DFT results

SevenNet-l3i5+D3(BJ) (machine-learned potential) predicts that AlKTe₂ (Immm) has a formation energy per atom of -0.7 eV/atom. HSE gives AgIn₂Sb (Amm2) (remark: doubtful: it includes the strain energy of another functional's geometry) a formation energy per atom of 0.0 eV/atom. r²SCAN gives Sn₃TiS₈ (R3̄m) a formation energy per atom of -0.7 eV/atom. r²SCAN predicts that Zn₂Cu₄SiGeSe₄Te₄ (Amm2) has a formation energy per atom of -0.3 eV/atom. optB88-vdW gives Zn₆Sc₂Ca (P6/mmm) a formation energy per atom of -0.4 eV/atom. r2SCAN+rVV10 gives Ac₂SeTeBr₂ (P3̄m1) a formation energy per atom of -2.1 eV/atom. MACE-MPA-0 (machine-learned potential) gives Ga₆C₃N₂ (R3̄m) a formation energy per atom of 0.2 eV/atom. optPBE-vdW gives NiCo₄Ru₂ (R3m) (remark: doubtful: it includes the strain energy of another functional's geometry) a formation energy per atom of 0.2 eV/atom. GGA-PBEsol gives Sn₂InAl₂PtSr₃ (Amm2) a formation energy per atom of -0.6 eV/atom. LAK gives Rb2AgNiF6 (Fm-3m) (remark: doubtful: it includes the strain energy of another functional's geometry) a formation energy per atom of -2.6 eV/atom. MACE-MPA-0 (machine-learned potential) gives GaMnTa (I4mm) (remark: doubtful: it relaxed to a cell whose proportions differ from the given one's by over 8%) a formation energy per atom of -0.2 eV/atom. r²SCAN predicts that Pd6CdSb (P4/mmm) has a formation energy per atom of -0.4 eV/atom. GGA-PBEsol predicts that SnZn₇Ba₂ (P4̄m2) has a formation energy per atom of -0.2 eV/atom. In the lab, AlPt (P213) shows a formation enthalpy of -199.9 kJ/mol (quoted from the de Boer and Pretorius compilations). r²SCAN predicts that FeSi-type AlPt has a formation energy per atom of -1.1 eV/atom. SOGGA11 predicts that Hg₄Pb₂SSe₅ (P3m1) has a formation energy per atom of -0.3 eV/atom. PET-OMat-S+D3(BJ) (machine-learned potential) gives Ca4BiTe2Br (Cccm) a formation energy per atom of -1.5 eV/atom.